According to HSE, HfZr2VN4 (space group I4/mmm) (remark: not the ground state) has a theoretical band gap of 0.00 eV.
At the r²SCAN level, CuAu-ordered GaAlAs2 (at 8 GPa) shows a change in volume of -8.410 %.
According to SOGGA, ZrSn2 (space group Cmcm) has a volume of 22.1 Å³ per atom.
According to optB88-vdW, rhombohedral RbTlO2 (rubidium thallium oxide) (space group R-3m) has an electron effective mass of 0.27 electron masses.
At the r²SCAN+D3(BJ)-ATM+SOC level, orthorhombic GaScIn2N4 (gallium scandium indium nitride) (space group Cmmm) shows a formation energy of -0.53 eV per atom.
According to MEAM (force field), 4H-silicon carbide (+2.4% uniaxial strain along [11-20], other dimensions held) has an energy relative to the unstrained cell of 8.150 meV/atom and a uniaxial stress, positive in tension of 10.36 GPa.
At the HSE level, cubic Zr-Pt-Pd-In compound ZrPtPdIn (space group F-43m) shows a bulk modulus of 165 GPa.
According to GGA-PBEsol, tetragonal K5PS (space group P4/mmm) has a formation energy of -0.56 eV per atom.
At the r²SCAN level, cubic Hf-Cu-Rh-In compound HfCuRhIn (space group F-43m) shows a density of states within about 0.2 eV of the Fermi level of 0.562 states/eV per atom, a mean Fermi velocity of 4.534 10⁵ m/s, a Drude plasma energy (mean over directions) of 4.382 eV and a resistivity times mean free path, ρλ (mean over directions) of 12.32 10⁻¹⁶ Ω m².
At the GGA-PBEsol level, monoclinic Cu2Ga2STe3 (space group C2) (+1.8% shear strain between [100] and [010]) shows a lowest optical phonon at the zone centre (negative if imaginary) of 59.55 cm⁻¹.
At the PBEsol+DMFT level, cubic Ta-Rh-Co compound TaRhCo4 (space group F-43m) shows a largest lasting moment of a d shell in the paramagnet of 0.597 μB, a largest instantaneous moment of a d shell of 1.548 μB and a mass enhancement of the quasiparticles of 1.833.
According to HSE, monoclinic RbScZnBr4Cl2 (space group C2) has a density of 3.246 g/cm³, a mean distance to the nearest neighbour of 2.636 Å, a lattice constant a of 6.709 Å, a lattice constant b of 11.73 Å, a lattice constant c of 7.626 Å and a β of the conventional cell of 92.27 °.
According to GGA-PBEsol, monoclinic Ga4SiGe3P4 (space group Cm) has a volume of 20.8 Å³ per atom.
At the SG4 level, monoclinic ScSeF (space group C2/m) (on the lattice of InSeF) shows a theoretical smallest direct gap of 2.332 eV.
According to PET-MAD-S 1.6 (machine-learned potential), CaZnAsF (space group P4/nmm) has a lowest optical phonon at the zone centre (negative if imaginary) of 72.70 cm⁻¹, a mean lattice thermal conductivity at 300 K of 2.916 W/(m K), a lattice thermal conductivity across the c axis at 300 K of 3.423 W/(m K), a lattice thermal conductivity along the c axis at 300 K of 1.901 W/(m K) and a mean lattice thermal conductivity at 300 K with a single isotope of each element of 2.932 W/(m K).
At the GGA-PBEsol level, orthorhombic Ge2N2O (space group Imm2) (-0.8% biaxial strain in the (001) plane) shows a volume of 13.7 Å³ per atom. As measured, unstrained Ge2N2O (Cmc21) has a volume of 13.68 Å³/atom (diffraction).
According to GGA-PBEsol, cubic Nb-Ir-Ni compound Nb6IrNi (space group Pm-3) has a bulk modulus of 219 GPa.
At the r²SCAN level, trigonal HfV3Ga2N2 (hafnium vanadium gallium nitride) (space group P3m1) shows a lattice constant a of 2.990 Å, a lattice constant c of 12.94 Å, a density of 8.266 g/cm³ and a mean distance to the nearest neighbour of 2.204 Å.
At the HSE12s level, AlB2-type BaGa2 (space group P6/mmm) shows a volume of 29.4 Å³ per atom.
At the HSE level, tetragonal Hf-Rh-Au compound Hf2RhAu3 (space group P4mm) (+1% uniaxial strain along [110], other dimensions held) shows a density of states within about 0.2 eV of the Fermi level of 0.347 states/eV per atom, an energy relative to the unstrained cell of 1.717 meV/atom and a uniaxial stress, positive in tension of 3.050 GPa.
According to GGA-PBEsol, rhombohedral KLi2P (potassium lithium phosphide) (space group R-3m) has a lowest optical phonon at the zone centre (negative if imaginary) of 73.98 cm⁻¹.
At the PET-OMat-S (machine-learned potential) level, rhombohedral Sr-Ca-Pb-Ga compound SrCa3Pb6Ga2 (space group R3m) shows a formation energy of -0.30 eV per atom.
According to r²SCAN+D3(BJ), hexagonal AsSCl (space group P6_3mc) has a hole mass (harmonic mean over directions) of 0.978 m_e.
At the r²SCAN+SOC level, LaFe2Ge2 (space group I4/mmm) shows a density of states within about 0.2 eV of the Fermi level of 0.699 states/eV per atom.